Computed values

* rhombohedral BaTiO3 [R3m]: SevenNet-l3i5 (machine-learned potential) volume per atom 13.6 Å³ per atom; vs measured: volume = 12.84 Å³/atom (diffraction)
* grattarolaite (Fe3O7P): mBJ (remark: not the ground state) calculated band gap 2.15 eV